First-principles data

Within PET-OMAD-S (machine-learned potential), hexagonal CaGa2P2 in P6_3/mmc, No. 194 (at 2 gigapascals) is found to have a V/N of 20.0 Å³ per atom.
Within DFT (LDA), Fe7Ni in C2/m (+2% biaxial strain in the (001) plane) is found to have a V/N of 10.7 Å³ per atom.
orthorhombic Sr3ZrSn2O9 in Pmm2, No. 25 was studied in DFT-PBEsol, where its V/N equals 13.6 Å³ per atom.
Within DFT-PBEsol, Hf2Ru3N5 in I4/mmm is found to have a V/N of 10.3 Å³ per atom.
TiMo3N4 in P2/m (+1.6% biaxial strain in the (001) plane) was studied in DFT-PBEsol, where its V/N equals 9.9 Å³ per atom.
hexagonal LiBaBi in P-62m, No. 189 (-1% [0001] uniaxial strain) was studied in DFT-PBE, where its V/N equals 34.3 Å³ per atom.
cubic Sn3Sb2 in Pn-3m, No. 224 was studied in DFT-PBEsol, where its V/N equals 35.1 Å³ per atom.
Within rigid-ion Morse (force field), SnSi3O8 in C2/m (-2% uniaxial strain along [010]) is found to have a V/N of 9.1 Å³ per atom.
ZnCdTe2 in P-4m2 was studied in DFT-PBE, where its V/N equals 33.0 Å³ per atom.
hcp Ir in P63/mmc was studied in PET-OMat-S (machine-learned potential), where its V/N equals 14.6 Å³ per atom. When Ir (Fm-3m) is measured, the volume is 14.15 Å³/atom (diffraction).
trigonal ordered Hg0.5Mg0.5Se in P3m1, No. 156 (P3m1 ordering, 12% unlike pairs) was studied in DFT-PBEsol, where its V/N equals 27.6 Å³ per atom.
Within non-SCC DFTB (tight binding), hexagonal SiO2 in P6_322, No. 182 (under biaxial strain of +0.75% in the (11-20) plane) is found to have a V/N of 14.9 Å³ per atom. Experiment gives unstrained SiO2 (P3121) a volume of 12.56 Å³/atom (diffraction).
Within DFT-PBE, hexagonal W2Co3Si in P6_3/mmc, No. 194 is found to have a V/N of 12.1 Å³ per atom.
Within CHGNet 0.3.0 (machine-learned potential), rhombohedral Sc2O3 in R-3c, No. 167 (+2% [0001] uniaxial strain) is found to have a V/N of 12.0 Å³ per atom. In the lab, unstrained Sc2O3 (Ia-3) shows a volume of 11.92 Å³/atom (diffraction).
rhombohedral InPbS in R-3m, No. 166 was studied in rev-vdW-DF2, where its V/N equals 29.1 Å³ per atom.
Within PBE+D3(BJ), TaPtS2Se2 in P-3m1 (-1% biaxial strain in the (0001) plane) is found to have a V/N of 19.5 Å³ per atom.
Within rev-vdW-DF2, K4P3Cl3 in Cm (remark: doubtful: it relaxed to a cell whose proportions differ from the given one's by over 8%) is found to have a V/N of 35.6 Å³ per atom.
Within PBEsol+D3(BJ), cuprite (Cu2O) is found to have a V/N of 12.5 Å³ per atom. Experiment gives it a volume of 12.96 Å³/atom (diffraction).
Within SevenNet-l3i5+D3(BJ) (machine-learned potential), tetragonal LiBSiO4 in I-4, No. 82 is found to have a V/N of 9.5 Å³ per atom. As measured, it has a volume of 9.29 Å³/atom (diffraction).
orthorhombic BaTiO3 (at 9 gigapascals) was studied in SevenNet-l3i5+D3(BJ) (machine-learned potential), where its V/N equals 12.3 Å³ per atom. As measured, BaTiO3 (Amm2) at ambient pressure has a volume of 12.85 Å³/atom (diffraction).
WMo2Ni2 in C2/m (+1% uniaxial strain along [100]) was studied in PET-OMat-S (machine-learned potential), where its V/N equals 13.9 Å³ per atom.
Within PET-MAD-S 1.6 (machine-learned potential), rhombohedral RuNi in R-3m, No. 166 (under biaxial strain of -0.75% in the (0001) plane) is found to have a V/N of 12.0 Å³ per atom.
Within DFT-PBEsol, CuPt-ordered In0.5Ga0.5P in R3m, No. 160 is found to have a V/N of 22.7 Å³ per atom.
Within MACE-MPA-0 (machine-learned potential), cubic ordered GeSe0.75S0.25 in Pm-3m, No. 221 is found to have a V/N of 22.1 Å³ per atom.